Computed values

## α-PbO₂ in Pbcn, +2% biaxial strain in the (100) plane
DFT (PBEsol) results
volume: 14 Å³ per atom
measured: unstrained PbO2 (Pbcn): volume 13.49 Å³/atom (diffraction)

## IrCuAl in P3m1, on the lattice of CoCuAl
DFT (PBEsol) results
mean distance to the nearest neighbour: 2.459 Å
mean distance from the Ir site to its 12 nearest neighbours: 2.584 Å

## Zr₂CSn MAX phase, +0.8% uniaxial strain along [11-20]
DFT (PBE) results
density of states within about 0.2 eV of the Fermi level: 0.408 states/eV per atom
energy relative to the unstrained cell: 0.594 meV/atom
uniaxial stress, positive in tension: 1.448 GPa

## monoclinic ScCu₂InO₄ in P2/m, +0.5% biaxial strain in the (001) plane
SevenNet-0 (machine-learned potential) results
volume: 14 Å³ per atom

## monoclinic InScAl₂O₆ in P2₁/c, +1% biaxial strain in the (001) plane, other dimensions held
DFT (PBE) results
lowest optical phonon at the zone centre (negative if imaginary): -55.77 cm⁻¹

## tetragonal NaTaO₃ in P4/mbm, at 8 GPa
DFT (PBE) results
volume: 12 Å³ per atom
measured: NaTaO3 (Pnma) at ambient pressure: volume 11.74 Å³/atom (diffraction)

## CdCl₂, 2D form, +1.6% biaxial strain in its plane
DFT-LDA results
ionization potential: 8.0 eV

## GeGa2Sb2S7 in P3m1
rVV10 results
volume: 22 Å³ per atom

## HfSn3O8 in C2/m
SevenNet-l3i5 (machine-learned potential) results
volume: 13 Å³ per atom

## monoclinic Ti₂SiGe in C2/m, -3.6% biaxial strain in the (001) plane, other dimensions held
DFT (PBEsol) results
mean distance to the nearest neighbour: 2.523 Å
shortest distance from Si to its first shell of neighbours: 2.513 Å
longest distance from Si to its first shell of neighbours: 3.023 Å

## rhombohedral IrNi in R3̄m
DFT-LDA results
volume: 12 Å³ per atom

## tetragonal Bi₂MnFeO₆ in P4/mmm, at 8 GPa
DFT (PBE) results
net moment: 0.6 μB per atom

## orthorhombic InB₂N₃ in Amm2
DFT-LDA results
remark: doubtful
hole mass (harmonic mean over directions): 0.660 m_e

## monoclinic Hf₂Ti₅N₇ in C2/m, C2/m order with 48% unlike pairs
LDA (VWN) results
density of states within about 0.4 eV of the Fermi level: 0.424 states/eV per atom

## rhombohedral SnZr₅N₈ in R3̄m
MACE-MPA-0 (machine-learned potential) results
remark: without LO-TO splitting
top optical phonon: 602 cm⁻¹

## Re3Bi2S3 in P-62m
PET-OMAD-S (machine-learned potential) results
shear modulus (Hill average): 40.30 GPa
Young's modulus (Hill average): 107.5 GPa
elastic constant C11: 271.4 GPa
elastic constant C12: 149.6 GPa
elastic constant C13: 109.0 GPa
elastic constant C33: 78.65 GPa